First-principles data

| Formula | Space group | Case | Method | Remark | Result | lab value |
|---|---|---|---|---|---|---|
| triclinic Tl2SiSe3 | P-1, #2 | - | r²SCAN+rVV10 | - | calculated largest spacing between adjacent energy levels near the Fermi level 1.729 eV; calculated E_LUMO − E_HOMO 1.729 eV | Tl2SiSe3 (phase not stated): band gap 2.1 eV |
| cubic Ag4TeO4S | P213, #198 | - | HSE06 | - | calculated largest spacing between adjacent energy levels near the Fermi level 1.991 eV; calculated E_LUMO − E_HOMO 1.991 eV | - |
| rhombohedral Ca2BiSbO6 | R3, #146 | Sn substituting for Bi (Sn_Bi), 1 out of 4 | PBEsol | - | calculated largest spacing between adjacent energy levels near the Fermi level 1.380 eV; calculated E_LUMO − E_HOMO 0.073 eV | - |
| monoclinic InGaAl3P5 | Cm, #8 | neutral Ga interstitial (Ga_i), simulation box of 30 atoms | LDA | - | calculated largest spacing between adjacent energy levels near the Fermi level 1.121 eV; calculated E_LUMO − E_HOMO 0.000 eV | - |
| rhombohedral K4CdBi2 | R-3m, #166 | - | B1WC | - | calculated largest spacing between adjacent energy levels near the Fermi level 1.083 eV; calculated E_LUMO − E_HOMO 1.083 eV | - |
| orthorhombic Ca2SnO4 | Pbam, #55 | Pd substituting for Sn (Pd_Sn), 1 out of 4 | CAM-B3LYP | - | calculated largest spacing between adjacent energy levels near the Fermi level 6.436 eV; calculated E_LUMO − E_HOMO 6.436 eV | undoped Ca2SnO4 (Pbam): band gap 5.05 eV |
| triclinic Cu3Nb2O8 | P-1, #2 | Cl substituting for O (Cl_O) (site 3 of 4), x_Cl = 12.5% | HISS | not the ground state; doubtful | calculated largest spacing between adjacent energy levels near the Fermi level 1.583 eV | Cu3Nb2O8 (P-1): band gap 2.5 eV (film, 145 nm, 295 K, UV-vis absorption edge) |
| stannite-type Cu2CdSiTe4 | - | - | LDA | - | calculated largest spacing between adjacent energy levels near the Fermi level 0.371 eV; calculated E_LUMO − E_HOMO 0.371 eV | - |
| La2FeSnO6 | R-3 | neutral Fe-on-La antisite, 40-atom cell | HSE12s | not the ground state | calculated largest spacing between adjacent energy levels near the Fermi level 1.007 eV; calculated E_LUMO − E_HOMO 0.844 eV; net spin magnetization integrated over the cell 21 Bohr magnetons; maximum spin magnetic moment on a single atom 4.219 Bohr magnetons | - |
| monoclinic SiO2 | C2/m, #12 | P substituting for Si (P_Si) (site 1 of 3), 1 out of 12 | r²SCAN | - | calculated largest spacing between adjacent energy levels near the Fermi level 3.727 eV; calculated E_LUMO − E_HOMO 1.968 eV | undoped SiO2 (phase not stated): band gap 9.0 eV (indirect) |
| K2PbSeTe | P21/m | neutral Pb vacancy, 40-atom cell | Hartree-Fock | doubtful: a hybrid seldom loses a moment, so this one has probably kept a false state from its start | calculated largest spacing between adjacent energy levels near the Fermi level 3.574 eV; calculated E_LUMO − E_HOMO 3.574 eV | - |
| orthorhombic Mg2GaSbN4 | Pmn21, #31 | Pb substituting for Ga (Pb_Ga), 1 out of 4 | r²SCAN+rVV10 | - | calculated largest spacing between adjacent energy levels near the Fermi level 1.267 eV; calculated E_LUMO − E_HOMO 0.000 eV | - |
| Ga5AlN2P4 | Cm | - | optB88-vdW | - | calculated largest spacing between adjacent energy levels near the Fermi level 0.292 eV; calculated E_LUMO − E_HOMO 0.292 eV | - |
| trigonal KCrS2O8 | P-3, #147 | - | r²SCAN+rVV10 | - | calculated largest spacing between adjacent energy levels near the Fermi level 3.175 eV; calculated E_LUMO − E_HOMO 3.175 eV | - |
| monoclinic ordered Sc0.2In0.8N | Cm, #8 | neutral N vacancy (V_N) (site 2 of 5), simulation box of 30 atoms | r²SCAN | - | calculated largest spacing between adjacent energy levels near the Fermi level 1.160 eV; calculated E_LUMO − E_HOMO 0.000 eV | - |
| monoclinic La2YLuO6 | P21/c, #14 | S substituting for O (S_O) (site 2 of 3), x_S = 8.33% | PBEsol | - | calculated largest spacing between adjacent energy levels near the Fermi level 3.711 eV; calculated E_LUMO − E_HOMO 3.711 eV | - |
| monoclinic MgZn5S5Se | Pm, #6 | - | HSE06 | - | calculated largest spacing between adjacent energy levels near the Fermi level 3.088 eV; calculated E_LUMO − E_HOMO 3.088 eV | - |
| tetragonal Ga4Al3P7 | I-4m2, #119 | Si substituting for P (Si_P) (site 3 of 4), x_Si = 7.14% | vdW-DF | - | calculated largest spacing between adjacent energy levels near the Fermi level 1.428 eV; calculated E_LUMO − E_HOMO 0.000 eV | - |
| Ca2CrPO7 | Cm | neutral O vacancy (site 2 of 5), 33-atom cell | HISS | doubtful | calculated largest spacing between adjacent energy levels near the Fermi level 3.163 eV | - |
| Cu3PS4 | Pmn21 | - | HSE06 | - | calculated largest spacing between adjacent energy levels near the Fermi level 2.468 eV; calculated E_LUMO − E_HOMO 2.468 eV | - |
| β-MoSi2 | - | - | HSE06 | - | calculated largest spacing between adjacent energy levels near the Fermi level 0.562 eV; calculated E_LUMO − E_HOMO 0.562 eV | - |
| tetragonal GaTaO4 | I41md, #109 | - | RS-DDH | - | calculated largest spacing between adjacent energy levels near the Fermi level 4.521 eV; calculated E_LUMO − E_HOMO 4.521 eV | GaTaO4 (P2/c): band gap 4.61 eV (powder, diffuse reflectance) |
| monoclinic ordered InP0.625As0.375 | Cm, #8 | Ga substituting for In (Ga_In) (site 4 of 6), x_Ga = 6.25% | TASK | - | calculated largest spacing between adjacent energy levels near the Fermi level 1.265 eV; calculated E_LUMO − E_HOMO 1.265 eV | - |
| orthorhombic Pd3ZnO6 | Cmmm, #65 | neutral Zn interstitial (Zn_i), simulation box of 40 atoms | HSE06 | - | calculated largest spacing between adjacent energy levels near the Fermi level 0.838 eV; calculated E_LUMO − E_HOMO 0.000 eV | - |